{"compound": "TiSi (titanium monosilicide)", "space_group": "Cmmm", "system": "-2.4% biaxial strain in the (100) plane", "method": "DFT-PBEsol", "lowest zone-center optical phonon frequency (negative if imaginary) [cm-1]": 191.7}
{"compound": "ZnSiN2 (zinc silicon nitride)", "space_group": "P3m1", "system": "-1% uniaxial strain along [0001]", "method": "PET-OMAD-S (machine-learned potential)", "lowest zone-center optical phonon frequency (negative if imaginary) [cm-1]": 183.6}
{"compound": "yttrium indium nitride (YInN2)", "space_group": "R-3m", "method": "PET-OMat-S (machine-learned potential)", "lowest zone-center optical phonon frequency (negative if imaginary) [cm-1]": 106.1}
{"compound": "sodium iron zinc fluoride (NaFeZn3F9)", "space_group": "P-6c2", "method": "PBE+U", "net magnetization [μB per atom]": 0.29}
{"compound": "Cd2SSe", "space_group": "P3m1", "method": "DFT-HSE06", "calculated Eg^dir [eV]": 1.461}
{"compound": "CCdFKO3", "space_group": "P-6m2", "method": "DFT-r2SCAN", "enthalpy of formation [eV per atom]": -1.93}
{"compound": "lead titanium tin oxide (PbTi2SnO6)", "space_group": "P4mm", "method": "WC", "remark": "doubtful", "electron band mass [m_0]": 0.92}
{"compound": "orthorhombic platinum silicide", "method": "MACE-MPA-0 (machine-learned potential)", "cell volume per atom [Å^3/atom]": 15.2, "experiment": "volume = 14.79 Å³/atom (diffraction)"}
{"compound": "S3SeSn2", "system": "ultrathin sheet, +1.5% biaxial strain in its plane", "method": "revPBE", "ionization potential (IP) [eV]": 6.56}
{"compound": "K2SeBr6 (potassium hexabromoselenate)", "space_group": "Fm-3m", "method": "HSE06@PBE", "calculated Eg^dir [eV]": 2.987}
{"compound": "TiTaAl2 intermetallic", "space_group": "P4/mmm", "method": "PET-OMat-S (machine-learned potential)", "lowest zone-center optical phonon frequency (negative if imaginary) [cm-1]": 128.1}
{"compound": "MnAu2 intermetallic", "space_group": "I4/mmm", "system": "at 5 GPa", "method": "DFT-PBE", "calculated band gap [eV]": 0.00}
{"compound": "indium gallium aluminum phosphide (In3Ga2AlP6)", "space_group": "P3m1", "method": "PET-MAD-S 1.6 (machine-learned potential)", "lowest zone-center optical phonon frequency (negative if imaginary) [cm-1]": 38.65}
{"compound": "barium lanthanum niobium oxide (Ba2LaNbO6)", "space_group": "C2/m", "method": "HSE06@PBE", "calculated band gap [eV]": 5.02}
{"compound": "GaAlAsBi", "space_group": "I212121", "method": "DFT (LDA)", "VRH shear modulus G [GPa]": 33.61, "Hill Young's modulus EH [GPa]": 84.48, "νH": 0.257, "polycrystalline longitudinal elastic wave velocity vl [km s⁻¹]": 4.120, "polycrystalline transverse sound velocity [km s⁻¹]": 2.357, "elastic-constant Debye temperature TD [K]": 262.8}
{"compound": "Hf2ZrSiO8", "space_group": "I-4m2", "system": "+1.5% biaxial strain in the (001) plane", "method": "GW (G0W0 from PBE)", "calculated band gap [eV]": 6.02}
{"compound": "Ag2CuIn intermetallic", "space_group": "P3m1", "system": "at 2 GPa", "method": "DFT-PBEsol", "cell volume per atom [Å^3/atom]": 16.8}
{"compound": "WS2", "space_group": "P63/mmc", "system": "on the lattice of WSe2", "method": "DFT (LDA)", "calculated Eg^dir [eV]": 1.349, "experiment": "unstrained WS2 (P63/mmc): smallest direct gap = 1.98 eV (300 K, A exciton transition energy, exciton binding not added)"}
{"compound": "magnesium scandium hafnium oxide (MgSc6HfO12)", "space_group": "C2", "system": "-0.5% biaxial strain in the (001) plane", "method": "DFT-PBE", "calculated band gap [eV]": 3.88}
{"compound": "BaSrAl7Ge", "space_group": "P4mm", "system": "+1% biaxial strain in the (001) plane", "method": "PBE+D3", "density of states within about 0.2 eV of the Fermi energy [states/eV per atom]": 0.327}
{"compound": "As2CCa2Sc2", "space_group": "P-6m2", "method": "DFT-PBEsol", "mass density [g/cm3]": 3.473, "mean nearest-neighbor separation [Å]": 2.569, "unit cell dimension a [Å]": 3.960, "length of lattice vector c [Å]": 11.69, "average nearest-neighbor distance at the 4-coordinate Ca site [Å]": 2.780}
{"compound": "Mn2AuZn", "space_group": "P4/mmm", "method": "DFT-PBE", "net magnetization [μB per atom]": 0.00}
{"compound": "magnesium cadmium fluoride (Mg3CdF8)", "space_group": "C2/m", "method": "SevenNet-l3i5 (machine-learned potential)", "enthalpy of formation [eV per atom]": -3.22}
{"compound": "lithium niobium bismuth selenide (Li2NbBiSe6)", "space_group": "R-3", "method": "DFT-PBE", "remark": "doubtful: it includes the strain energy of another functional's geometry", "enthalpy of formation [eV per atom]": -0.49}
{"compound": "magnesium zinc oxide (MgZnO2)", "space_group": "R3m", "method": "HSE06@PBE", "calculated Eg^dir [eV]": 3.341, "experiment": "MgZnO2 (alloy, P63mc): band gap = 4.5 eV (film)"}
{"compound": "copper zinc chloride (CuZnCl4)", "space_group": "P-4m2", "system": "-0.75% biaxial strain in the (001) plane", "method": "PBE+D3", "density of states within about 0.2 eV of the Fermi energy [states/eV per atom]": 0.434, "spin polarisation in the vicinity of the Fermi level [%]": -92.70, "largest atomic spin magnetic moment [μB]": 0.483}
{"compound": "InBNSb", "space_group": "P3m1", "method": "AM05", "density of states within about 0.2 eV of the Fermi energy [states/eV per atom]": 0.132}
{"compound": "Cu2Al3 intermetallic", "space_group": "P-3m1", "system": "-1.6% biaxial strain in the (0001) plane", "method": "DFT-PBE", "cell volume per atom [Å^3/atom]": 14.6}
{"compound": "Ge2SbScTe5", "space_group": "P3m1", "system": "-0.5% uniaxial strain along [1-100]", "method": "rev-vdW-DF2", "calculated Eg^dir [eV]": 0.409}
{"compound": "GeLi4MgO4", "space_group": "C2/m", "method": "MACE-MPA-0 (machine-learned potential)", "cell volume per atom [Å^3/atom]": 9.9}
{"compound": "Fe2CoPt intermetallic", "space_group": "Amm2", "method": "DFT-PBEsol", "net magnetization [μB per atom]": 1.89}
{"compound": "Al2AsP", "space_group": "P3m1", "method": "DFT-PBE", "static εr": 11.0}